* chromatite (CaCrO4), at 10 gigapascals: B3LYP theoretical band gap 3.88 eV
* TiNbPd2 (space group P4/mmm): AM05 theoretical band gap 0.00 eV
* TiAl3-type VPd3: HSE06 theoretical band gap 0.00 eV
* Ni3InSn2 (space group P6/mmm), under biaxial strain of +1.5% in the (0001) plane: HSE06 theoretical band gap 0.00 eV
* open-framework Si (Si24) (space group Cmcm): RS-DDH theoretical band gap 0.93 eV [experimental value: band gap = 1.3 eV (Si24, orthorhombic, direct, approximate value)]
* Al5N2P2Sb (space group R3m), +2.25% strain applied along the [11-20] axis: HSE12s theoretical band gap 0.00 eV
* YSc5WO12 (space group P1): HSE06 theoretical band gap 4.82 eV
* Ta2PtGa3 (space group R-3m), keeping the Ta2PtCu3 lattice: BEEF-vdW theoretical band gap 0.00 eV
* Ti3NbMoGa3 (space group P4mm): HSE12s theoretical band gap 0.00 eV
* MgMoO4 (space group C2/c): DD-PBE0 theoretical band gap 4.95 eV [experimental value: MgMoO4 (C2/m): optical gap = 4.97 eV (the energy at which the edge's Urbach tails converge, from 100 to 500 K, by optical absorption, on a single crystal)]
* D022 VPt3 (space group I4/mmm), under biaxial strain of +2% in the (100) plane: r²SCAN theoretical band gap 0.00 eV
* MgZn3S2Te2 (space group C2): WC theoretical band gap 1.49 eV